Simulation summary

When Ruddlesden–Popper NaPrTiO₄ is calculated with GGA-PBEsol, the lattice parameter along the a axis is 3.711 Å and the c-axis length is 12.90 Å. Experiment gives it a = 3.769, c = 12.94 Å (single crystal, single-crystal X-ray diffraction).
We ran PBEsol+SOC on Al3 Co1 Nb2 (P6₃/mmc) and found that its calculated VBM–CBM gap is 0.00 eV.
We ran GGA-PBEsol on F6 Fe1 Y1 (Fm-3m) and found that its net spin moment is 0.62 Bohr magnetons per atom.
When neutral La_Cu (4-fold site) in Ag1 Al4 Cu3 La2 (P-4m2) (30-atom supercell) is calculated with r2SCAN meta-GGA, the average nearest-neighbor outward relaxation at the defect site is 0.403 Å and the maximum displacement of a host atom from its unrelaxed position is 0.407 Å.
We ran r2SCAN+SOC on a neutral C interstitial in TaNbC2 (P-6m2) (32-atom cell, from the pure elements) (remark: doubtful: it includes the strain energy of another functional's geometry) and found that its E_form is 3.06 eV.
When Al2 Ga3 P3 Sb2 (R3m) is calculated with GGA-PBEsol, the cell volume per atom is 23.5 Å^3/atom.
When the (100) surface of Cd6SSe5 (Cmmm) (8.4 Å film) is calculated with PET-MAD-S 1.6 (machine-learned potential), the specific surface energy is 0.32 J/m^2.
When a (100)-oriented stannite Cu₂HgSiTe₄ surface (I-42m) (slab thickness = 15.2 Å) is calculated with BEEF-vdW, the valence band maximum below the vacuum level is 4.96 eV.
When a neutral C interstitial in ZrCd3 (Pm-3m) (32-atom cell) is calculated with r2SCAN+D3(BJ)-ATM, the D(E) averaged from about 0.4 eV below to about 0.4 eV above E_F is 0.605 states/eV per atom.
When a neutral Pt vacancy in Hf2V3Pt (R-3m) (24-atom cell) is calculated with r2SCAN meta-GGA, the average nearest-neighbor outward relaxation at the defect site is -0.021 Å and the maximum displacement of a host atom from its unrelaxed position is 0.112 Å.
When a neutral Sc vacancy (next to 6 Ga and 1 Ge) in Sc4Ga3Ge (Pmm2) (32-atom cell) is calculated with GGA-PBEsol, the D(E) averaged from about 0.4 eV below to about 0.4 eV above E_F is 0.748 states/eV per atom.
When neutral Beᵢ in Be1 O1 (P6₃/m) (beryllium-rich, 36 atoms/cell) is calculated with HSE06 hybrid DFT, the E_form is 2.79 eV.
We ran GGA-PBEsol on N substituting for S in CaPd3S4 (Pm-3n) (1 in 16) (remark: doubtful: the moment doesn't fit the electron count, so bands are partly filled on this k-mesh) and found that its calculated energy separation between the highest filled and lowest empty states is 0.000 eV.
We ran HSE06+D3 on Mo1 O8 W1 Zr1 (P3m1) and found that its ρ_calc is 4.523 g/cm³, its avg. NN distance r_NN is 1.782 Å, its lattice parameter along the a axis is 5.874 Å, its c-axis length is 6.131 Å, its avg. distance from Mo to its 4 NNs is 1.755 Å and its avg. distance from W to its 4 NNs is 1.775 Å.
We ran HSE06 hybrid DFT on the (100) surface of LaIrGe2Si (I4mm) (8.8 Å film) and found that its WF is 4.25 eV.
When a neutral Li interstitial in MgVO2 (C2/m) (32-atom cell) is calculated with r2SCAN meta-GGA, the maximum displacement of a host atom from its unrelaxed position is 0.235 Å.
When F5 K2 Mn1 (P4/mmm) is calculated with optB88-vdW+U+SOC (remark: not the ground state), the maximum site-projected spin moment is 3.829 μ_B and the maximum magnitude of the site-projected orbital moment is 0.034 μ_B.
When Ru_Ir in B1 Ba2 Ir2 Sn2 (C2/m) (1/8 substitution) is calculated with OFR2, the D(E) averaged from about 0.4 eV below to about 0.4 eV above E_F is 0.415 states/eV per atom.
When Se_N (site 6 of 6) in Hf1 N6 Ti1 Zr4 (P4mm) (1/24 substitution) is calculated with HSE12s, the D(E) averaged from about 0.4 eV below to about 0.4 eV above E_F is 0.300 states/eV per atom.
We ran GW (G₀W₀@r2SCAN) on Ge_Al in Al1 F5 Mn1 (Cmcm) (1/6 substitution) (remark: doubtful: the run may have ended in a false, metastable or unconverged electronic or spin state) and found that its calculated max. energy gap near E_F is 3.011 eV and its calculated energy separation between the highest filled and lowest empty states is 3.011 eV.
When Ag1 Al1 Au1 Hg1 Sc4 (C2/m) is calculated with PET-MAD-S 1.6 (machine-learned potential), the enthalpy of formation is -0.53 eV per atom.
We ran HSE06 hybrid DFT on a (100)-oriented Cu2 Mn1 S4 Si1 surface (I-42m) (slab thickness = 5.3 Å) and found that its valence band maximum below the vacuum level is 6.08 eV.
We ran r2SCAN meta-GGA on a (001)-oriented Cu4 Mg1 P2 surface (P4₂/mnm) (slab thickness = 3.7 Å) and found that its WF is 4.16 eV.
We ran v2-sregTM on a (110) film of Pt8 V1 (thickness of about 12 Å, with substitution of the outermost Pt by Au) and found that its WF is 5.09 eV.
When a (110)-oriented Al4 Ga1 N5 surface (I4/m) (slab thickness = 9.1 Å) is calculated with HSE06 hybrid DFT, the EA is 2.27 eV.
We ran PET-OMat-S (machine-learned potential) on neutral V_Rb in Cr1 I3 Rb1 (P-1) (supercell size: 30 atoms, reference: pure elements) and found that its E_form is 2.11 eV.
We ran optB88-vdW on Ta_Zr in In3 Ir2 Ti1 Zr2 (Amm2) (1/6 substitution) and found that its D(E) averaged from about 0.4 eV below to about 0.4 eV above E_F is 0.496 states/eV per atom.
When neutral Pdᵢ in Cl2 F2 Pd1 Rb2 (Cmmm) (28-atom supercell) is calculated with TASK (remark: doubtful), the total spin moment per cell is 0.487 μ_B and the maximum site-projected spin moment is 0.338 μ_B.
We ran GGA-PBEsol on the (101) surface of CaTaGe (P4/nmm) (14.3 Å film) and found that its specific surface energy is 1.78 J/m^2.
When neutral v_O (site 5 of 12) in O4 V2 Zn1 (P3m1) (42-atom supercell) is calculated with r2SCAN+rVV10, the D(E) averaged from about 0.4 eV below to about 0.4 eV above E_F is 0.383 states/eV per atom, the spin polarization P close to the Fermi level is 99.66 %, the total spin moment per cell is 24 μ_B and the maximum site-projected spin moment is 1.965 μ_B.
When Sb_Se in c-Na₃PSe₄ (1/16 substitution) is calculated with r2SCAN+D3(BJ), the substitution energy E_sub is 2.38 eV.
When W_Cu (site 2 of 2) in kesterite Cu₂ZnGeTe₄ (1/8 substitution) is calculated with r2SCAN meta-GGA (remark: doubtful: the moment doesn't fit the electron count, so bands are partly filled on this k-mesh), the total spin moment per cell is 1.206 μ_B and the maximum site-projected spin moment is 0.870 μ_B.